DFT results

crystal & symmetry & case & method & remark & result & lab value \\
\hline
MoPt2Se6 & C2/m, #12 & - & mTASK & - & magnetic moment 0.24 μB/atom & - \\
Mo4WAl & C2/m, #12 & +2% biaxial strain parallel to (001) & DFT-PBEsol & - & density of states within about 0.2 eV of the Fermi energy 0.604 states/eV per atom; total energy per atom referenced to zero strain 16.18 meV per atom; average in-plane stress (tensile positive) 8.145 GPa & - \\
In2Pd6B & Fm-3m, #225 & - & WC & - & theoretical energy gap 0.00 eV & - \\
HfSn4S8Se2 & C2/m, #12 & -1.5% biaxial strain parallel to (001) & r²SCAN+D3(BJ) & - & volume per atom 23.3 Å3/atom & - \\
2H-GaP & - & [1-100], [0001] shear strain component = +3% & DFT-HSE06 & - & theoretical Eg^dir 2.133 eV; orientationally averaged effective hole mass (harmonic average) 0.278 m0; total energy per atom referenced to zero strain 2.679 meV per atom; shearing stress (τ) 1.406 GPa & GaP (P63mc): band gap = 2.19 eV (nanostructure, film, 10 K, photoluminescence excitation); unstrained GaP (phase not stated): hole mass = 0.6 m_e (4 K) \\
Rb2CdSnTe4 & I-42m & - & DFT-PBEsol & - & K0 18 GPa & - \\
SrMgSCl2 & P2/m & - & rev-vdW-DF2 & - & electron effective mass 0.32 m0 & - \\
Ni2AgSn6 & C2/m, #12 & - & DFT-r2SCAN & - & shortest Ni–neighbor distance in the first coordination shell 2.613 Å; longest center-to-vertex distance in the Ni coordination polyhedron 2.833 Å & - \\
TiTaIrNi5 & Pmm2 & -1.5% biaxial strain in the (010) plane, other dimensions held & DFT-r2SCAN & - & average in-plane stress (tensile positive) -8.965 GPa & - \\
Zn2Co2CuO5 & Amm2, #38 & - & DFT-r2SCAN & - & heat of formation -0.90 eV/atom & - \\
WCo2Al & Fm-3m, #225 & - & PBEsol+DMFT & - & largest local d moment surviving at long times in the paramagnet 0.551 Bohr magnetons; largest instantaneous d-electron local moment 1.473 Bohr magnetons; ratio of the quasiparticle effective mass to the band mass 1.816 & - \\
Ni3Cu7 & C2/m, #12 & (010) in-plane biaxial strain of +3%, no out-of-plane cell relaxation & DFT-r2SCAN & - & theoretical energy gap 0.00 eV & - \\
Sr2Rh4CuSb3 & P-4m2, #115 & - & DFT-PBEsol & - & heat of formation -0.59 eV/atom & - \\
C3NH5Br & - & sheet & DFT-PBEsol & - & lowest ω_opt(Γ) (< 0 if imaginary) 19.15 cm-1 & - \\
Ga8Se5S3 & P3m1 & +2% biaxial strain in the (0001) plane & HSE06@PBE & - & theoretical energy gap 1.48 eV & - \\
HfCo4Ge6 & I-42m, #121 & +1% [110] uniaxial strain, lateral dimensions fixed & MACE-MPA-0 (machine-learned potential) & - & total energy per atom referenced to zero strain 0.895 meV per atom; stress along the uniaxial loading direction (positive for tension) 1.938 GPa & - \\
KSbI4 & C2/m, #12 & - & rev-vdW-DF2 & - & K0 12 GPa & - \\
SrPdCl6 & R-3m & - & rev-vdW-DF2 & - & heat of formation -1.30 eV/atom & - \\
Ba3Ti2O3S4 & P63, #173 & - & r²SCAN+rVV10 & doubtful: it includes the strain energy of another functional's geometry & heat of formation -2.67 eV/atom & - \\
Y4SnPTe2 & Imma, #74 & - & DFT-r2SCAN & - & heat of formation -1.46 eV/atom & - \\
In2Bi & Fm-3m & - & vdW-DF-cx & - & heat of formation 0.12 eV/atom & - \\
Pd2Ni2GeTi & P4mm, #99 & - & RPA@r²SCAN & - & heat of formation -0.34 eV/atom & - \\
TiNi2Au & P4/mmm, #123 & - & DFT-r2SCAN & - & K0 195 GPa & - \\
CdSn2Se3 & I4/mmm, #139 & - & DFT (LDA) & - & density of states within about 0.2 eV of the Fermi energy 0.080 states/eV per atom & - \\